Calculated properties

PBE+D3(BJ) predicts that β-silicon nitride(0001) surface (7.3 Å film) (remark: doubtful: it includes the strain energy of another functional's geometry) has a surface energy of 3.05 J m⁻². Measurements on Si3N4 (phase not stated) find a mean surface energy of 1.8 J/m² (clean powder surface).

PBE predicts that Sn incorporated on the In sublattice in indium(III) nitride (5.56% Sn) has an a-axis lattice constant of 3.574 Å, a c of 5.789 Å, a ⟨d⟩ from the doped site to its 4 NNs of 2.113 Å and a volume change per atom of 0.284 %.

LDA (VWN) gives S incorporated on the N sublattice (next to 1 Nb and 5 Ti) in tetragonal ZrTi₃NbN₅ in I4mm (20% S) a N(E) within ~0.4 eV of EF of 0.423 states/eV per atom.

LDA predicts that trigonal ordered MgS₀.₅Te₀.₅(112̄0) surface in P3m1 (4.3 Å film) (remark: doubtful: it includes the strain energy of another functional's geometry) has a surface energy of 0.44 J m⁻².

PBE gives the (010) surface of In4P2AsSb in Cm (4.3 Å film) an ionisation energy of 5.02 eV.

PBEsol predicts that neutral Ti on the Nb site in orthorhombic TiNbSi₄ in F222 (36-atom cell, from the pure elements) has an E_form of -0.08 eV.

MACE-MPA-0 (machine-learned potential) gives the (010) surface of InAlO3 in Cc (9.1 Å film) a surface energy of 1.18 J m⁻².

LDA predicts that a neutral vacant Zn site (site 5 of 5) in monoclinic ordered ZnS₀.₂Se₀.₈ in Cm (30-atom cell) has a computed widest DOS gap near the Fermi level EF of 0.848 eV and a computed occupied-unoccupied gap of 0.000 eV. In experiments on ZnS0.2Se0.8 (P63mc), the band gap is 2.84 eV (nanostructure, UV-vis absorption edge).

HSE06@PBE gives trigonal ordered W₀.₅Mo₀.₅Te₂ in P3̄m1 a computed widest DOS gap near the Fermi level EF of 1.113 eV and a computed occupied-unoccupied gap of 1.113 eV.

PBE gives rhombohedral ordered Ga₀.₂Al₀.₈As₀.₈Sb₀.₂(112̄0) surface in R3m (8.3 Å film) an ionisation energy of 5.11 eV.

PBEsol predicts that Cl substituting for Te (site 1 of 2) in ScTe in P63/mmc (6.25% Cl) has a N(E) within ~0.4 eV of EF of 0.650 states/eV per atom.

PBEsol gives Ti2Nb2C3N in I4/mmm (remark: doubtful: it includes the strain energy of another functional's geometry) an E_form of -1.12 eV per atom.

revPBE gives gallium(III) phosphide a volume per atom of 21.7 A^3/atom. Experiment gives it a volume of 20.24 Å³/atom (diffraction).

LDA gives the (10-10) surface of Na2LiSn in P63/mmc (4.3 Å film) a surface energy of 0.62 J m⁻².

revPBE predicts that trigonal CuGaOS in P3m1 has a computed energy gap of 0.00 eV.

PBEsol gives the neutral Ba self-interstitial in B1 barium sulphide (32-atom cell) (remark: doubtful: the moment doesn't fit the electron count, so bands are partly filled on this k-mesh) a net spin magnetization integrated over the cell of 0.750 μB and a maximum atom-resolved spin moment of 0.035 μB.

HSE06 predicts that tetragonal SnPbS₂(110) surface in P4/mmm (8.8 Å film) has an electron affinity χ of 3.31 eV.

PBE+D3(BJ) gives a 2D form of monoclinic SO₆I₂ in C2/c (2 layers) a cleaving energy of 0.25 J m⁻².

PBE predicts that a neutral vacant In site (site 4 of 5) in monoclinic In₅AlP₂As₄ in Pm (24-atom cell) has a computed occupied-unoccupied gap of 0.000 eV.

PBE+D4 gives a 2D form of monoclinic Bi₂TeSe₂ in C2/m (2 layers) an ionisation energy of 5.33 eV.

PBE gives monoclinic NiFe(100) surface in C2/m (16.4 Å film) a surface energy of 2.03 J m⁻².

PBEsol predicts that tetragonal ordered KTa₀.₅Nb₀.₅O₃ in P4/mmm has a computed widest DOS gap near the Fermi level EF of 1.585 eV and a computed occupied-unoccupied gap of 1.585 eV. Experiment gives KTa0.5Nb0.5O3 (alloy) a band gap of 3.6 eV.

PET-OMAD-S (machine-learned potential) gives the (010) surface of γ-Y2Si2O7 in P21/c (10.8 Å film) a surface energy of 1.06 J m⁻².

PBE gives orthorhombic MnCoPtNi in Imma (remark: doubtful: it includes the strain energy of another functional's geometry) an enthalpy of mixing ΔH_mix from the Cmmm end members Co₂PtNi and Mn₂PtNi of 0.980 meV per atom.